Calculated properties

Formula, Space group, System, Method, Result, experiment
HfRuCoAl, F-43m, on the lattice of HfRuIrAl, LAK, total magnetic moment per atom 0.01 μB/atom, -
Au₃Ru, "Pm3̄m, cubic", -, HISS+SOC, average volume per atom 16.6 Å^3/atom, -
Ir3RhCu, Cm, -, r2SCAN, density ρ 18.09 g/cm3; average nearest-neighbour interatomic distance 2.655 Å; unit-cell parameter a 8.468 Å; lattice constant b 3.798 Å; c-axis length 5.978 Å; conventional unit cell angle β 134.8 deg, -
Al₃N₇Sc₄, "R3m, rhombohedral", -, PBEsol, unit-cell parameter a 3.045 Å; c-axis length 51.97 Å; density ρ 4.283 g/cm3; average nearest-neighbour interatomic distance 2.134 Å, -
InMnP, P4/nmm, on the lattice of MgMnP, r²SCAN+rVV10, density of states within about 0.2 eV of the Fermi energy 0.572 states/eV per atom; spin polarization around the Fermi energy -16.76 %; largest local magnetic moment (spin contribution) 1.407 μ_B, -
Cu₃Ta, "Pm3̄m, cubic", -, r2SCAN, density ρ 11.44 g/cm3; average nearest-neighbour interatomic distance 2.672 Å; unit-cell parameter a 3.778 Å; average Cu-site bond length (12 nearest neighbors) 2.672 Å, -
C₃Ge₅, "R3m, rhombohedral", -, PBEsol, average volume per atom 14.9 Å^3/atom, -
AlV₄W, "P4/mmm, tetragonal", -, r2SCAN, unit-cell parameter a 3.081 Å; c-axis length 8.823 Å; density ρ 8.219 g/cm3; average nearest-neighbour interatomic distance 2.588 Å; average bond length from W to its 14 closest atoms 2.815 Å, -
Zr4SnGe, Imma, -, HISS, calculated bandgap 0.00 eV, -
BaNiO₃, "P6₃mc, hexagonal", (0001)-plane biaxial strain: +1%, PBEsol, unit-cell parameter a 5.643 Å; c-axis length 4.780 Å; density ρ 6.148 g/cm3; average nearest-neighbour interatomic distance 2.061 Å; smallest first-neighbour distance of oxygen 1.867 Å; maximum first-shell O–neighbour separation r_max 1.871 Å, "unstrained BaNiO3 (P63mc): a = 5.631, c = 4.808 Å (diffraction)"
Al₄BP₅, "R3m, rhombohedral", -, LDA, calculated smallest direct gap 1.197 eV, -
GeLa₂Ni₂P, "P6̄m2, hexagonal", -, LAK, calculated bandgap 0.00 eV, -